DFT results

## MnFePtNi intermetallic (#47), +1.5% [100] uniaxial strain
PET-OMat-S (machine-learned potential) results
volume: 13 Å³/atom

## MgZn2O3 (magnesium zinc oxide) (#119), (001) biaxial strain, ε = -1.2%
PBEsol results
strain normal to the (001) plane: 1.847 %

## ZnO (P42/mnm), +3% biaxial strain in the (001) plane
PBEsol results
volume: 13 Å³/atom
measured: unstrained ZnO (P63mc): volume 11.90 Å³/atom (293 K, diffraction)

## TiP-type ZrAs, initial space group P63/mmc
PBE results
lattice constant a: 3.833 Å
lattice constant c: 12.96 Å
density: 6.693 g/cm³
mean distance to the nearest neighbour: 2.711 Å
shortest distance from Zr to another atom: 2.679 Å
measured: a = 3.805 Å (powder X-ray diffraction)

## LiLaCdP2 (lithium lanthanum cadmium phosphide) (#47)
MACE-MPA-0 (machine-learned potential) results
bulk modulus: 62 GPa

## Ni2AuAg intermetallic (#25)
SevenNet-0 (machine-learned potential) results
volume: 15 Å³/atom

## TiSi2C3 (#156)
HSEsol results
calculated band gap: 1.5 eV

## LiO4I (I41/a)
MS2 results
remark: doubtful: it includes the strain energy of another functional's geometry
energy of formation: -0.5 eV/atom

## GaAlO3 (gallium aluminum oxide) (#161)
PBE results
hole mass (harmonic mean over directions): 1.500 m_e

## SnGeSi2O8 (#5), +1.6% [100] uniaxial strain, lateral dimensions fixed
PBEsol results
hole mass (harmonic mean over directions): 3.411 m_e
energy relative to the unstrained cell: 0.070 meV/atom
uniaxial stress, positive in tension: 0.471 GPa

## B2PN (#115), (001) biaxial strain, ε = -1.6%
PBE+D3 results
remark: without LO-TO splitting
top optical phonon: 932 cm-1

## H4MgZnO4 (C2/m)
SevenNet-l3i5+D3(BJ) (machine-learned potential) results
volume: 8 Å³/atom

## anatase HfO2 (I41/amd)
HSE06@PBE results
calculated band gap: 6.2 eV
measured: HfO2 (phase not stated): band gap 5.8 eV (approximate value)

## inverse Heusler AlCoMn2 (#216)
PBE results
remark: doubtful
largest spin moment on one atom: 2.641 μB

## WMo7N8 (tungsten molybdenum nitride) (#187)
MACE-MPA-0 (machine-learned potential) results
elastic constant C44: 194.9 GPa

## W4S5Se3 (P3m1), -1.5% biaxial strain in the (0001) plane, other dimensions held
PBE0@PBE results
calculated band gap: 1.8 eV

## Al2InPAs2 (#44), (010) biaxial strain, ε = +1.2%
GFN1-xTB (tight binding) results
volume: 23 Å³/atom

## LiLaTi2O6 (lithium lanthanum titanium oxide) (#121)
mBJ results
hole mass (harmonic mean over directions): 2.650 m_e

## ZrHfGe2O8 (#12), +0.5% [010] uniaxial strain
AM05 results
mean electron mass: 0.33 m_e

## 1T-TaS2
PBE+D3(BJ) results
resistivity times mean free path, ρλ (in the basal plane): 9.657 10⁻¹⁶ Ω m²
resistivity times mean free path, ρλ (along c): 33.93 10⁻¹⁶ Ω m²

## Zn3HgS2Se2 (#156)
Stillinger-Weber (force field) results
elastic constant C44: 28.40 GPa
Poisson's ratio (Hill average): 0.321
longitudinal speed of sound in a polycrystal: 4.460 km/s
transverse speed of sound in a polycrystal: 2.289 km/s
elastic Debye temperature: 269.6 K

## Cu2SSe (#156)
r2SCAN results
density of states within about 0.4 eV of the Fermi level: 0.319 states/eV per atom

## PbGeSSe (#26), (010) biaxial strain, ε = -1%
LAK results
remark: doubtful: it relaxed to a cell whose proportions differ from the given one's by over 8%
hole mass (harmonic mean over directions): 1.291 m_e
energy relative to the unstrained cell: 0.711 meV/atom
mean in-plane stress, positive in tension: -0.424 GPa

## InYSi2O7 (#5)
SevenNet-0 (machine-learned potential) results
energy of formation: -2.8 eV/atom